Simulation summary

Compound  Space group  Case  experiment  Method  Remark  Formation energy [eV/atom]
Sr4Pd8As4BiSbP2  I4mm  -  -  DFT-r2SCAN  -  -0.80
In3P2As  P3m1  -  -  DFT (LDA)  doubtful: it includes the strain energy of another functional's geometry  -0.21
Pb3SnGe4  Amm2  -  -  DFT (LDA)  -  0.23
Zn10S6Te3Se  P1  -  -  PET-OMat-S+D3(BJ) (machine-learned potential)  -  -0.68
molybdenum(IV) selenide  P21/m  ultrathin sheet, 1-layer slab  -  r²SCAN+D3(BJ)  -  -0.55
bismuth(III) phosphate  Cmcm  -  BiPO4 (monoclinic, P21/c): formation enthalpy -1173 kJ/mol  DFT (LDA)  -  -2.09
VTiO4  Pnc2  -  -  SCAN  doubtful: it includes the strain energy of another functional's geometry  -3.03
CuCo4  Immm  -  -  PET-OMat-S (machine-learned potential)  -  0.08
LaYTa2O8  C2  -  -  DFT-PBE  doubtful: it includes the strain energy of another functional's geometry  -3.27
GaAl2NAs2  Imm2  -  -  PET-OMAD-S (machine-learned potential)  -  -0.46
ordered Sn0.5Ge0.5O2  P21/c  -  -  DFT-PBE  -  -1.53
Lu4S5O  C2  -  -  MACE-MPA-0+D3(BJ) (machine-learned potential)  -  -2.39
ordered Ge0.5Si0.5O2  Pmn21  -  -  DFT-PBEsol  -  -2.22
rhombohedral antimony(III) selenide  R-3m  ultrathin sheet, 1-layer slab  -  PBE+D4  -  -0.20
Cd4Mg2Te5S  Cm  -  -  PBE+D3(BJ)  doubtful: it includes the strain energy of another functional's geometry  -0.63
disodium telluride  Fm-3m  -  formation enthalpy -349.4 kJ/mol (298 K)  DFT (LDA)  -  -0.92
α-stannous oxide  -  ultrathin sheet, 1-layer slab  -  MACE-MPA-0 (machine-learned potential)  doubtful: it includes the strain energy of another functional's geometry  -1.35
PbF2  Fm-3m  -  formation enthalpy -161.6 kcal/mol, or -2.336 eV/atom (β, 298 K)  DFT (LDA)  doubtful: it includes the strain energy of another functional's geometry  -2.48
AgGaO2  I-42d  -  -  MACE-MPA-0 (machine-learned potential)  -  -1.31
Hf3Sn2GeSi2O16  Pmm2  -  -  DFT-PBE  doubtful: it includes the strain energy of another functional's geometry  -2.40
NaSc3HgSb2As2  Cmm2  -  -  PET-OMat-S (machine-learned potential)  -  -0.41
InAl3As4  Cc  -  -  PBE+D3(BJ)  doubtful: it includes the strain energy of another functional's geometry  -0.34
ordered Hf0.5Zr0.5Se2  I-4m2  -  -  PET-OMat-S (machine-learned potential)  -  -1.19
tetragonal moly disilicide  -  -  formation enthalpy -132 kJ/mol (298 K, Knudsen effusion)  DFT-r2SCAN  -  -0.47
ordered Hf0.5Zr0.5S2  C2/m  -  -  PBE+D3(BJ)  -  -1.68
Co2WVSi2  Pmc21  -  -  DFT-PBEsol  -  -0.57
PbGeSi6C6Sn2  Pm  -  -  DFT (LDA)  doubtful: it includes the strain energy of another functional's geometry  0.31
ordered SrSe0.75S0.25  Pm-3m  -  -  DFT-PBEsol  doubtful: it includes the strain energy of another functional's geometry  -2.09
Al2In2PSb3  Pmm2  -  -  MACE-MPA-0 (machine-learned potential)  -  -0.18
zinc-blende Si0.5Ge0.5  -  -  -  DFT-PBE  -  0.03
B2 RhAl  Pm-3m  -  formation enthalpy -212.7 kJ/mol (powder, direct synthesis calorimetry)  DFT-r2SCAN  -  -1.17
PtPdS4  P2/m  -  -  DFT (LDA)  doubtful: it includes the strain energy of another functional's geometry  -0.47